{"compound": "Zn3Al2S5Se", "space_group": "R3", "method": "SevenNet-l3i5 (machine-learned potential)", "volume [Å³ per atom]": 22}
{"compound": "orthorhombic calcium hafnium nitride (CaHfN2)", "space_group": "Imma", "system": "C2/m configuration", "method": "DFT-r2SCAN", "formation energy [eV per atom]": -1.7}
{"compound": "hexagonal tantalum nickel germanide (TaNi3Ge2)", "space_group": "P63/mmc", "method": "OFR2", "remark": "doubtful: it includes the strain energy of another functional's geometry", "formation energy [eV per atom]": -0.3}
{"compound": "monoclinic yttrium scandium indium nitride (YSc6InN8)", "space_group": "C2/m", "system": "under biaxial strain of +1% in the (001) plane", "method": "SevenNet-0 (machine-learned potential)", "energy relative to the unstrained cell [meV/atom]": 2.622, "mean in-plane stress, positive in tension [GPa]": 3.431}
{"compound": "tetragonal FeIn3 intermetallic", "space_group": "P42/mnm", "method": "DFT-HSE06", "remark": "doubtful: a missing or small moment may come from starting with too little spin, or none", "elastic constant C33 [GPa]": 120.8, "elastic constant C44 [GPa]": 68.08}
{"compound": "rhombohedral RuCl2F6", "space_group": "R-3", "method": "r2SCAN+D3(BJ)", "density [g/cm³]": 3.299, "mean distance to the nearest neighbour [Å]": 1.870}
{"compound": "AgZnGa2", "space_group": "Cmcm", "method": "r2SCAN+SOC", "volume [Å³ per atom]": 18}
{"compound": "triclinic Zr2Pt2S6TeSe", "space_group": "P1", "method": "r2SCAN+D3(BJ)", "remark": "doubtful", "mean electron effective mass [electron masses]": 0.39}
{"compound": "SnSc2Se2Te2", "space_group": "C2", "system": "C2 order", "method": "DFT-HSE06", "energy relative to the Imm2 order [meV/atom]": -11.97}
{"compound": "triclinic C6F8O4", "space_group": "P-1", "system": "at 1.5 gigapascals", "method": "r2SCAN+D3(BJ)", "lowest optical phonon at the zone centre (negative if imaginary) [cm⁻¹]": 63.51}
{"compound": "hexagonal Al3Y3AgCuZn", "space_group": "P-6", "method": "mBEEF", "density of states within about 0.2 eV of the Fermi level [states/eV per atom]": 0.489}
{"compound": "trigonal Co7Al2 intermetallic", "space_group": "P-3m1", "system": "AFM stacking of FM (11-20) layers", "method": "DFT-PBEsol", "density of states within about 0.4 eV of the Fermi level [states/eV per atom]": 1.666, "largest spin moment on one atom [μB]": 0.000, "energy relative to the ferromagnetic start [meV per Co atom]": 27.23}
{"compound": "tetragonal Cs3SO4F", "space_group": "I4/mcm", "method": "SevenNet-0 (machine-learned potential)", "remark": "without LO-TO splitting", "highest zone-center phonon frequency [cm⁻¹]": 1010}
{"compound": "tetragonal palladium gallium phosphide (Pd5GaP)", "space_group": "P4/mmm", "method": "SCAN+rVV10", "density of states within about 0.2 eV of the Fermi level [states/eV per atom]": 0.119}
{"compound": "trigonal calcium copper telluride (CaCu2Te2)", "space_group": "P-3m1", "method": "SCAN", "remark": "doubtful: it includes the strain energy of another functional's geometry", "formation energy [eV per atom]": -0.7}
{"compound": "bismuthinite (bismuth sulfide)", "expt.": "volume = 25.36 Å³/atom (diffraction)", "method": "PET-OMAD-S+D3(BJ) (machine-learned potential)", "volume [Å³ per atom]": 23}
{"compound": "trigonal vanadium tantalum niobium nitride (VTaNbN3)", "space_group": "P3m1", "method": "revTPSS", "density of states within about 0.2 eV of the Fermi level [states/eV per atom]": 0.595}
{"compound": "V4ZnAlC2", "space_group": "P-6m2", "system": "+3% uniaxial strain along [1-100]", "method": "DFT-HSE06", "volume [Å³ per atom]": 12}
{"compound": "TlGaF6", "space_group": "R-3", "method": "DFT-r2SCAN", "shear modulus (Hill average) [GPa]": 24.69, "Young's modulus (Hill average) [GPa]": 59.79, "elastic constant C11 [GPa]": 59.20, "elastic constant C12 [GPa]": 3.41, "elastic constant C13 [GPa]": 32.34}
{"compound": "NiAgCu6", "space_group": "Pmm2", "system": "-1% biaxial strain in the (010) plane", "method": "MACE-MPA-0 (machine-learned potential)", "volume [Å³ per atom]": 13}
{"compound": "rhombohedral Se7O6F30", "space_group": "R-3", "method": "DFT-r2SCAN", "remark": "doubtful: it includes the strain energy of another functional's geometry", "formation energy [eV per atom]": -1.5}
{"compound": "HfPtGe", "space_group": "Pnma", "system": "on the lattice of WPtGe", "method": "HSE12s+SOC", "density of states within about 0.4 eV of the Fermi level [states/eV per atom]": 0.197}
{"compound": "rhombohedral indium gallium aluminum arsenide (InGa3Al3As7)", "space_group": "R3m", "method": "DFT-PBEsol", "elastic constant C33 [GPa]": 136.7, "elastic constant C44 [GPa]": 33.65, "Poisson's ratio (Hill average)": 0.262, "Vickers hardness (empirical estimate) [GPa]": 5.792, "longitudinal speed of sound in a polycrystal [km/s]": 5.037, "transverse speed of sound in a polycrystal [km/s]": 2.859}
{"compound": "aluminum nitride", "system": "sheared by +3.38% between the [11-20] and [1-100] axes", "method": "DFT-r2SCAN", "hole mass (harmonic mean over directions) [m_e]": 0.716, "energy relative to the unstrained cell [meV/atom]": 5.011, "shear stress [GPa]": 4.563}
{"compound": "rhombohedral Mg3Al2S5Se", "space_group": "R3", "method": "r2SCANh", "calculated band gap [eV]": 3.9}
{"compound": "trigonal Mn2Ga3 intermetallic", "space_group": "P-3m1", "system": "-3.6% (0001) biaxial strain, out-of-plane dimension fixed", "method": "PBEsol+DMFT", "largest lasting moment of a d shell in the paramagnet [μB]": 1.515, "largest instantaneous moment of a d shell [μB]": 2.391, "mass enhancement of the quasiparticles": 3.225}
{"compound": "rhombohedral Hg2Pb3SSe4", "space_group": "R3m", "method": "DFT-HSE06", "calculated band gap [eV]": 0.7}
{"compound": "cubic molybdenum thallium chloride (MoTlCl6)", "space_group": "Fm-3m", "method": "DFT (LDA)", "remark": "doubtful: it includes the strain energy of another functional's geometry", "formation energy [eV per atom]": -0.9}
{"compound": "monoclinic barium lithium bismuth telluride (BaLiBiTe3)", "space_group": "P21/m", "method": "PET-MAD-S 1.6 (machine-learned potential)", "volume [Å³ per atom]": 35}
{"compound": "rhombohedral Ni3Cu2 intermetallic", "space_group": "R-3m", "method": "DFT (LDA)", "remark": "doubtful: it includes the strain energy of another functional's geometry", "formation energy [eV per atom]": 0.0}
{"compound": "hexagonal sodium beryllium arsenide (NaBeAs)", "space_group": "P63/mmc", "method": "HSE12s", "calculated smallest direct gap [eV]": 2.197}
{"compound": "ZrV2WN2", "space_group": "Pmma", "method": "DFT-r2SCAN", "density [g/cm³]": 9.469, "mean distance to the nearest neighbour [Å]": 2.119}